First-principles data

Crystal & Space group & System & Functional & Remark & Result & expt. \\
\hline
GaS & #194 & - & r2SCAN+rVV10 & - & density of states within about 0.2 eV of the Fermi level 0.267 states/eV per atom; mean Fermi velocity 8.763 10⁵ m/s; energy relative to the R3m structure 364.7 meV/atom & - \\
Ba2CuAu & P63/mmc & +1.5% uniaxial strain along [1-100], other dimensions held & r2SCAN meta-GGA & without LO-TO splitting & highest zone-center phonon frequency 128 cm-1 & - \\
AgAuMg$_{6}$ & #139 & - & r2SCAN+rVV10 & - & density of states within about 0.2 eV of the Fermi level 0.290 states/eV per atom & - \\
Al$_{3}$InSc$_{2}$N$_{6}$ & #164 & - & GAM & - & formation energy -0.39 eV/atom & - \\
Ag$_{3}$PS$_{4}$ & #31 & biaxially strained by -0.5% in the (100) plane & PET-MAD-S 1.6 (machine-learned potential) & - & volume 21.2 Å³/atom & unstrained Ag3PS4 (Pmn21): volume = 21.32 Å³/atom (diffraction) \\
ordered Ge$_{0.375}$Si$_{0.625}$C & #156 & - & r2SCAN meta-GGA & - & hole mass (harmonic mean over directions) 0.564 m_e & - \\
Hg$_{2}$Mg$_{2}$Se$_{3}$Te & #160 & - & r2SCAN meta-GGA & - & lowest optical phonon at the zone centre (negative if imaginary) 18.42 cm⁻¹ & - \\
LiNbO3-type TiMgO$_{3}$ & - & - & N12 & - & elastic Debye temperature 703.1 K & TiMgO3 (R-3): Debye temperature = 687 K (from elastic constants, from the density and sound velocities measured by Liebermann) \\
MoPtAl2 & P4/mmm & - & GGA-PBEsol & - & volume 14.4 Å³/atom & - \\
CuAu$_{2}$Mg$_{3}$ & #65 & - & GGA-PBEsol & - & density of states within about 0.2 eV of the Fermi level 0.280 states/eV per atom & - \\
Ru$_{3}$WSi$_{2}$ & #123 & - & PET-OMat-S (machine-learned potential) & without LO-TO splitting & highest zone-center phonon frequency 410 cm-1 & - \\
PbZnSSe & #187 & - & DFT-LDA & - & lowest optical phonon at the zone centre (negative if imaginary) -44.66 cm⁻¹ & - \\
B2 NiMn & Pm-3m & -1.6% uniaxial strain along [110] & DFT-LDA & - & net magnetic moment 2.15 μB/atom & - \\
ordered In$_{0.25}$Al$_{0.75}$P & #25 & same cell size and shape as InAl$_{3}$As$_{4}$ & HISS & without LO-TO splitting & highest zone-center phonon frequency 403 cm-1 & - \\
In3AlP3As & Pmm2 & - & PBEsol+D3 & - & volume 24.2 Å³/atom & - \\
RuMo$_{2}$Ti & #71 & - & HSE06 hybrid DFT & - & formation energy -0.28 eV/atom & - \\
wurtzite ZnSe & P63mc & +1% uniaxial strain along [11-20], other dimensions held & PBEsol+U & - & lowest optical phonon at the zone centre (negative if imaginary) 52.15 cm⁻¹; mean electronic relative permittivity 7.072; long-wavelength refractive index (mean over directions) 2.659 & unstrained ZnSe (F-43m): refractive index = 2.4 (at 2500 nm); unstrained ZnSe (cubic, F-43m): electronic permittivity = 5.9 \\
Ta4Se3S5 & P3m1 & on the lattice of Pd4Se3S5 & rVV10 & doubtful: a control may not isolate what it is meant to, or may not be quite as described; without LO-TO splitting & highest zone-center phonon frequency 405 cm-1 & - \\
Pd$_{2}$Mg & #227 & - & GGA-PBEsol & - & volume 16.6 Å³/atom & - \\
AlTlS$_{2}$ & #119 & - & DFT-LDA & - & calculated band gap 1.30 eV & - \\
AlAuTi & #189 & same cell size and shape as TiIrAl & MS-PBEl & - & density of states within about 0.2 eV of the Fermi level 0.825 states/eV per atom & - \\
delafossite InAgO$_{2}$ & #166 & biaxially strained by +1.6% in the (11$\bar{2}$0) plane & M08-SO & - & calculated smallest direct gap 5.195 eV & unstrained InAgO2 (3-layer polytype, R-3m): smallest direct gap = 3.0 eV (powder, diffuse reflectance) \\
BaHSBr & #186 & - & r2SCAN+D3(BJ)-ATM & without LO-TO splitting & highest zone-center phonon frequency 2713 cm-1 & - \\
ordered Cd$_{0.75}$Zn$_{0.25}$O & #6 & [001]–[010] shear strain: +5.4% & PET-OMAD-S (machine-learned potential) & without LO-TO splitting & highest zone-center phonon frequency 496 cm-1 & - \\
RuNi2Al3 & P-3m1 & - & GGA-PBEsol & - & volume 12.3 Å³/atom & - \\
Mn2As3P5 & P1 & - & HSE06 hybrid DFT & - & calculated smallest direct gap 1.600 eV & - \\
GaAuZr & #216 & - & PET-OMat-S (machine-learned potential) & without LO-TO splitting & highest zone-center phonon frequency 188 cm-1 & - \\
GaPt$_{2}$TiSr & #119 & biaxially strained by -1% in the (001) plane & HSE06 hybrid DFT & - & lowest optical phonon at the zone centre (negative if imaginary) 93.21 cm⁻¹ & - \\
BeMg$_{3}$Se$_{4}$ & #215 & - & evGW0@PBEsol & - & calculated band gap 4.16 eV & - \\
monoclinic H$_4$Na$_4$SSe$_2$Te & Cm, monoclinic & - & r2SCAN meta-GGA & - & mean distance from the Na site to its first shell of neighbours 3.070 Å & - \\
SnGaAl$_{5}$ & #123 & - & HSE06 hybrid DFT & - & volume 19.3 Å³/atom & - \\
Al$_{5}$PtNi$_{4}$ & #123 & - & r2SCAN meta-GGA & - & lowest optical phonon at the zone centre (negative if imaginary) 70.95 cm⁻¹ & - \\